GaAl$_{2}$SbAs$_{2}$ (space group I$\bar{4}$m2, No. 119) by GGA-PBEsol => energy of formation -0.25 eV per atom
Ba$_{2}$TeSe (space group P4/mmm, No. 123) by LDA => transverse speed of sound in a polycrystal 2.004 km/s, elastic Debye temperature 198.2 K
Li (space group Im$\bar{3}$m, No. 229), ε$_{biax}$ = -2.25% in the (111) plane by GGA-PBEsol => theoretical band gap 0.00 eV [measured: unstrained Li (bcc, Im-3m): band gap 0 eV (a metal, no gap)]
Ta (space group Im-3m), +1% biaxial strain in the (001) plane, other dimensions held by r²SCAN => resistivity from phonons at 300 K (in the basal plane) 15.79 μΩ cm, resistivity from phonons at 300 K (along c) 15.48 μΩ cm, electron-phonon coupling constant λ 1.064, electrons' mean free path at 300 K 3.143 nm [measured: unstrained Ta (Im-3m): electron–phonon coupling constant 0.65 (empirical value); unstrained Ta (bcc, Im-3m): resistivity 12.4 μΩ cm (291 K); unstrained Ta (body-centered cubic, Im-3m): resistivity 13.5 μΩ cm (293 K)]
A15 V$_{3}$Sn (space group Pm$\bar{3}$n, No. 223) by SevenNet-0 (machine-learned potential) => volume 15.3 Å³ per atom [measured: volume 15.35 Å³/atom (diffraction)]
HfZr3C4 (space group P4/mmm) by r²SCAN => volume 12.9 Å³ per atom
Hf$_{2}$CN (space group R3m, No. 160) by GGA-PBEsol => density of states within about 0.2 eV of the Fermi level 0.324 states/eV per atom, mean Fermi velocity 5.284 10⁵ m/s, Drude plasma energy (mean over directions) 4.282 eV, Drude plasma energy (in the basal plane) 4.208 eV, Drude plasma energy (along c) 4.424 eV, resistivity times mean free path, ρλ (mean over directions) 15.27 10⁻¹⁶ Ω m²
CsCl-type RhAl, at 6 gigapascals by r²SCAN => electron-phonon coupling constant λ 0.110, electrons' mean free path at 300 K 65.02 nm
fcc Zr by GGA-PBEsol => density of states within about 0.2 eV of the Fermi level 1.427 states/eV per atom, mean Fermi velocity 5.082 10⁵ m/s, Drude plasma energy (mean over directions) 6.886 eV, resistivity times mean free path, ρλ (mean over directions) 5.681 10⁻¹⁶ Ω m², energy relative to the hcp structure 32.77 meV/atom
TiBr$_{2}$ (space group Fm$\bar{3}$m, No. 225) by GGA-PBE => largest spin moment on one atom 1.634 μB
omega-phase Ti, biaxially strained by -1.5% in the (0001) plane, cell otherwise fixed by GGA-PBEsol => resistivity times mean free path, ρλ (in the basal plane) 11.71 10⁻¹⁶ Ω m², resistivity times mean free path, ρλ (along c) 13.44 10⁻¹⁶ Ω m², energy relative to the unstrained cell 6.917 meV/atom, mean in-plane stress, positive in tension -4.640 GPa
arsenopyrite (FeAsS) by PET-OMAD-S (machine-learned potential) => volume 13.9 Å³ per atom [measured: volume 14.62 Å³/atom (diffraction)]
2H-SiC, ε$_{biax}$ = +1.6% in the (11$\bar{2}$0) plane by GFN1-xTB (tight binding) => theoretical smallest direct gap 4.036 eV [measured: unstrained SiC (cubic, F-43m): smallest direct gap 6.0 eV (300 K)]
KMgBi (space group P4/nmm, No. 129) by GGA-PBE (remark: doubtful) => hole mass (harmonic mean over directions) 0.152 m_e
ZrNbN (space group P3m1, No. 156) by MACE-MPA-0 (machine-learned potential) => elastic constant C44 38.18 GPa, Poisson's ratio (Hill average) 0.342, longitudinal speed of sound in a polycrystal 5.882 km/s, transverse speed of sound in a polycrystal 2.881 km/s, elastic Debye temperature 392.7 K
Zn$_{2}$STe (space group P$\bar{4}$m2, No. 115) by PET-OMat-S (machine-learned potential) => volume 24.7 Å³ per atom